Calculated properties

## CaO (quicklime) (P63/mmc)
DFT (PBEsol) results
lowest optical phonon at the zone centre (negative if imaginary): 181.4 cm⁻¹
mean electronic relative permittivity: 3.933
long-wavelength refractive index (mean over directions): 1.983
birefringence (extraordinary less ordinary index): 0.048
measured: CaO (Fm-3m): electronic permittivity 3.27, refractive index 1.838 (free lime in clinker)